Crystal & Symmetry & System & Functional & Volume [Å³/atom] & measured \\
\hline
Ca$_{3}$Zr$_{2}$O$_{7}$ & Cmcm, No. 63 & - & r2SCAN+rVV10 & 13.5 & - \\
CuMgF$_{4}$ & C2/m, No. 12 & - & r2SCAN+U & 11.2 & - \\
ThHf2O6 & C2/m & - & PBE0 & 14.5 & - \\
Ti$_{8}$Ir$_{5}$Ag$_{3}$Sn$_{6}$As$_{2}$ & I$\bar{4}$3m, No. 217 & - & HSEsol & 18.7 & - \\
IrPS & Pmn21 & - & r2SCAN & 15.6 & - \\
FeCoB$_{2}$ & Pmc2$_{1}$, No. 26 & - & PBEsol & 7.6 & - \\
MgB$_{2}$S$_{4}$ & Imma, No. 74 & - & r2SCAN & 18.5 & - \\
Ir$_{3}$Bi$_{2}$SeS & R3m, No. 160 & - & r2SCAN & 20.4 & - \\
ThSn2N & P4/nmm & - & r2SCAN+rVV10 & 23.5 & - \\
MgTaN2 & P63/mmc & - & r2SCAN & 10.3 & - \\
AgO & P42/m & - & r2SCAN & 13.5 & AgO (C2/c): volume 13.31 Å³/atom (diffraction) \\
thortveitite-type scandium pyrogermanate & - & - & r2SCAN & 12.5 & - \\
InIr$_{3}$S$_{6}$ & Pc, No. 7 & ISPIN = 1 & r2SCAN+rVV10 & 16.9 & - \\
Bi$_{4}$Sc$_{2}$In$_{6}$Ga$_{4}$O$_{21}$ & Cm, No. 8 & - & r2SCAN & 14.0 & - \\
thallium indium diselenide (TlInSe$_{2}$) & R3m, No. 160 & - & r2SCAN & 27.2 & TlInSe2 (I4/mcm): volume 27.77 Å³/atom (diffraction) \\
magnesium bismuthide (Mg$_{3}$Bi$_{2}$) & P4$_{2}$/nmc, No. 137 & - & r2SCAN & 31.3 & - \\
Ni$_{2}$SiO$_{6}$ & P$\bar{3}$1m, No. 162 & - & r2SCAN & 8.1 & - \\
Mg3Sb2 & P-3m1 & - & r2SCAN & 26.2 & volume 26.18 Å³/atom (diffraction) \\
La$_{3}$Mg$_{2}$N$_{4}$ & R$\bar{3}$m, No. 166 & - & r2SCAN+rVV10 & 16.1 & - \\
SrPd2Al2 & P4/nmm & - & r2SCAN & 20.0 & - \\
Ca$_{4}$MgS$_{5}$ & I4/m, No. 87 & - & r2SCAN & 22.1 & - \\
YPt3B & P4mm & - & r2SCAN & 15.8 & - \\
Y$_{4}$CoSc$_{3}$W$_{4}$O$_{24}$ & P1, No. 1 & - & r2SCAN+rVV10 & 11.9 & - \\
Fe$_{3}$Sb & Pmmn, No. 59 & - & r2SCAN & 17.0 & - \\
Ti$_{3}$BeB$_{5}$ & Cmcm, No. 63 & - & r2SCAN & 9.1 & - \\
ordered Ga$_{0.5}$Al$_{0.5}$SiAs & P3m1, No. 156 & - & r2SCAN & 21.9 & - \\
ordered BaGe$_{2}$Te$_{1.5}$Se$_{3.5}$ & R32, No. 155 & - & r2SCAN+rVV10 & 31.1 & - \\
Cu$_{4}$Si$_{3}$O$_{8}$ & R$\bar{3}$m, No. 166 & - & r2SCAN+U & 9.6 & - \\
ordered W$_{0.5}$Mo$_{0.5}$O$_{3}$ & P2$_{1}$/c, No. 14 & - & r2SCAN & 13.3 & - \\
AgMg$_{2}$InS$_{4}$ & Cmmm, No. 65 & - & HSE06 & 18.9 & - \\
HfCo$_{3}$B$_{2}$ & P6/mmm, No. 191 & - & r2SCAN & 10.0 & volume 10.27 Å³/atom (diffraction) \\
CdAlSbTe & R3m, No. 160 & ISPIN = 1 & HSE06 & 32.1 & - \\